{"compound": "orthorhombic Cd2GeO4 (cadmium orthogermanate)", "space_group": "Cmcm", "experiment": "Cd2GeO4 (Pnma): volume 13.54 Å³/atom (diffraction)", "method": "r²SCAN+rVV10", "volume [Å^3/atom]": 13}
{"compound": "CsPbBr3", "space_group": "R-3", "experiment": "CsPbBr3 (Pnma): volume 39.83 Å³/atom (diffraction)", "method": "r²SCAN+rVV10", "volume [Å^3/atom]": 42}